Cr(BF4)F (C2) by r²SCAN+rVV10 => net magnetic moment 0.00 μB/atom
RbMn3CrO8 (Cm) by HSE06 hybrid DFT => computed band gap 1.95 eV
CsPdPb (F-43m) by r2SCAN meta-GGA => net magnetic moment 0.00 μB/atom
Ag2AcBS4 (I-42m) by a fit to the RPA's screening (on r²SCAN's bands) => inverse range of the screening 1.34 Å⁻¹
LiRaAs (P63/mmc) by r²SCAN+rVV10 => net magnetic moment 0.00 μB/atom
Al3AsO6 (R-3) by r²SCAN+rVV10 => volume 10.4 Å³/atom
LaCu2In (Fm-3m) by r2SCAN meta-GGA => volume 20.1 Å³/atom; vs measured: volume = 20.04 Å³/atom (diffraction)
LaPt4Cd (P4/mmm) by r2SCAN meta-GGA => computed band gap 0.00 eV